CaMnSnO4 (Imma, No. 74), +1% [100] uniaxial strain by LDA => volume per atom 13 Å³/atom
Na2Si2O5 (I41/a) by PBEsol => formation energy -2.5 eV atom⁻¹ [measured: Na2Si2O5 (phase not stated): formation enthalpy -591.35 kcal/mol (298 K, crystalline, from the elements)]
Ti2NbMoO8 (Pm) by PET-OMat-S (machine-learned potential) => volume per atom 12 Å³/atom
Mg3Si2GeSb6 (P31m) by MACE-MPA-0 (machine-learned potential) => C44 7.15 GPa, Poisson's ratio (Voigt–Reuss–Hill average) 0.418, longitudinal wave speed c_L in a polycrystal 3.353 km/s, polycrystalline transverse sound velocity 1.257 km/s, Debye temperature from elastic constants 133.4 K
As4S3Se3, two-dimensional (2D) nanosheet, -1% equibiaxial in-plane strain by PBE (remark: doubtful) => E_vac − E_CBM 4.2 eV
Ge4SSe2Te (Pm) by rev-vdW-DF2 => harmonic mean of the directional hole effective masses 0.319 m_e
Cs2CdSe2O6 (R-3m, No. 166), +1.5% (10-10) biaxial strain, out-of-plane dimension fixed by PET-OMat-S (machine-learned potential) => strain energy per atom 1.873 meV atom⁻¹, average of the two in-plane principal stresses (tension taken as positive) 0.946 GPa
BaCd2P2 (P-3m1) by HSE06@PBE => theoretical minimum direct band gap 1.361 eV [measured: band gap 1.51 eV (extrapolated with Varshni's formula, for 0 K, by photoluminescence)]
NaYAsBr (P4/mmm, No. 123) by r²SCAN => theoretical VBM–CBM gap 0.2 eV
Mg2SeS (P-4m2, No. 115) by PBEsol => Hill shear modulus 16.43 GPa, VRH Young's modulus 44.63 GPa, C11 80.72 GPa, C12 30.81 GPa, C13 46.56 GPa
TiSnSi2O8 (C2, No. 5) by LDA (remark: doubtful: the cells may differ in a second way, such as a distortion that only some of them made, so their differences needn't come from the stated change) => effective mass of electrons 0.98 m_e
Cu3Se2Te (P3m1, No. 156) by PBEsol => formation energy -0.1 eV atom⁻¹
In2PAs (P-4m2, No. 115), +1% [001] uniaxial strain by LDA => volume per atom 26 Å³/atom
Cs2Cd2Br3F3 (R-3m, No. 166) by SevenNet-0 (machine-learned potential) => formation energy -1.8 eV atom⁻¹
Hf3Al3C5 (P63/mmc) by PET-OMat-S (machine-learned potential) => formation energy -0.6 eV atom⁻¹
MgGe3O7 (C2, No. 5) by PBEsol => theoretical VBM–CBM gap 2.8 eV
CsCl-type CsI (Pm-3m), -1.2% biaxial strain in the (110) plane by PET-OMAD-S (machine-learned potential) => volume per atom 45 Å³/atom [measured: unstrained CsI (Pm-3m): volume 47.62 Å³/atom (diffraction)]
CrTi2HfN4 (P2/m, No. 10) by PET-OMat-S (machine-learned potential) => Hill shear modulus 137.1 GPa, VRH Young's modulus 348.1 GPa
Na2LiBi3S6 (P2/m) by PBE => formation energy -0.7 eV atom⁻¹
Nb2V2CN3 (Cmmm) by PET-MAD-S 1.6 (machine-learned potential) => volume per atom 10 Å³/atom
NaCl-type HgS by PBE => bulk modulus B_0 67 GPa [measured: HgS (phase not stated): bulk modulus 68.6 GPa]
LiAu2 (P-3m1, No. 164) by optB88-vdW => average DOS within approximately ±0.2 eV of the Fermi level 0.259 states/eV per atom, average band velocity magnitude at E_F 11.95 10⁵ m/s, Hill shear modulus 22.62 GPa, VRH Young's modulus 62.86 GPa, C11 160.8 GPa, C12 112.9 GPa
MoSe2, sheet by PBEsol (remark: without LO-TO splitting) => ω_max(Γ) 356 cm⁻¹
cubic BaZrO3 (Pm-3m, No. 221), pressure: 3 GPa by PBE => lowest optical phonon frequency at Γ (imaginary shown as negative) 102.4 cm⁻¹